delta′-dititanium nitride, (001) biaxial strain, ε = -1.5%; DFT-PBEsol; average volume per atom: 12 Å³ per atom [measured: unstrained Ti2N (I41/amd): volume = 12.58 Å³/atom (diffraction)]
HfO6Pb2Ta in #123, (001) biaxial strain, ε = +0.5%; PET-OMAD-S (machine-learned potential); average volume per atom: 14 Å³ per atom
CoCuRu2 in #25; DFT-PBEsol; average volume per atom: 12 Å³ per atom
La3V2B3C3 in P63/m; DFT-PBE; average volume per atom: 16 Å³ per atom